Simulation summary

Zn2BrCl3 (Fmm2)
functional: HSE06+D3(BJ)
remark: doubtful
hole mass (harmonic mean over directions): 2.241 m_e

Sb2Ti4O11 (C2/m)
functional: r2SCAN
hole mass (harmonic mean over directions): 2.434 m_e

barium strontium chloride (BaSrCl4) (R-3m)
functional: HSE06
hole mass (harmonic mean over directions): 1.227 m_e
shear modulus (Hill average): 12.81 GPa
Young's modulus (Hill average): 34.01 GPa
elastic constant C11: 48.17 GPa
elastic constant C12: 23.66 GPa
elastic constant C13: 26.37 GPa

lutetium disilicate (Lu2Si2O7) (Fd-3m)
functional: PBEsol
hole mass (harmonic mean over directions): 1.316 m_e
shear modulus (Hill average): 146.8 GPa
Young's modulus (Hill average): 366.9 GPa
elastic constant C11: 458.0 GPa
elastic constant C12: 138.2 GPa
lab value: Lu2Si2O7 (C2/m): Young's modulus 178 GPa

cesium zinc antimonide (CsZnSb) (R3m)
functional: PBEsol
hole mass (harmonic mean over directions): 0.083 m_e
shear modulus (Hill average): 8.71 GPa
Young's modulus (Hill average): 23.32 GPa
elastic constant C11: 65.97 GPa
elastic constant C12: 21.29 GPa

Ga2AlB2As5 (R3m)
functional: TASK
hole mass (harmonic mean over directions): 0.194 m_e

calcium indium oxide (CaIn2O4) (P21/m)
functional: r2SCAN+D4
hole mass (harmonic mean over directions): 1.850 m_e

Lu4O4HF3 (Pm)
functional: r2SCAN
remark: doubtful
hole mass (harmonic mean over directions): 2.653 m_e

copper zirconium chloride (Cu2ZrCl6) (R3)
functional: LDA
hole mass (harmonic mean over directions): 1.872 m_e

CsSnH (P21/m)
functional: r2SCAN
hole mass (harmonic mean over directions): 1.439 m_e

Sr2Ca2AsS2Cl (Imm2)
functional: OFR2
hole mass (harmonic mean over directions): 0.498 m_e

LiLa2CuO2S2 (P-4m2)
functional: r2SCAN+D4
hole mass (harmonic mean over directions): 0.851 m_e

ZrSb2O6F2 (P-3m1)
functional: rVV10
hole mass (harmonic mean over directions): 2.655 m_e
shear modulus (Hill average): 21.45 GPa
Young's modulus (Hill average): 55.49 GPa
elastic constant C11: 149.7 GPa
elastic constant C12: 90.62 GPa

Ga2AlBAs4 (P-42m)
functional: LDA
hole mass (harmonic mean over directions): 0.176 m_e
shear modulus (Hill average): 53.57 GPa
Young's modulus (Hill average): 133.3 GPa
elastic constant C11: 142.1 GPa
elastic constant C12: 61.00 GPa

KAg2PTe4 (I-42m)
functional: mBJ
hole mass (harmonic mean over directions): 0.522 m_e

lanthanum gallium oxide (La7GaO12) (P1)
functional: r2SCAN
hole mass (harmonic mean over directions): 5.570 m_e
shear modulus (Hill average): 40.50 GPa
Young's modulus (Hill average): 107.5 GPa
highest zone-centre vibration of the computed cell: 583.8 cm⁻¹
Poisson's ratio (Hill average): 0.327
longitudinal speed of sound in a polycrystal: 4.973 km/s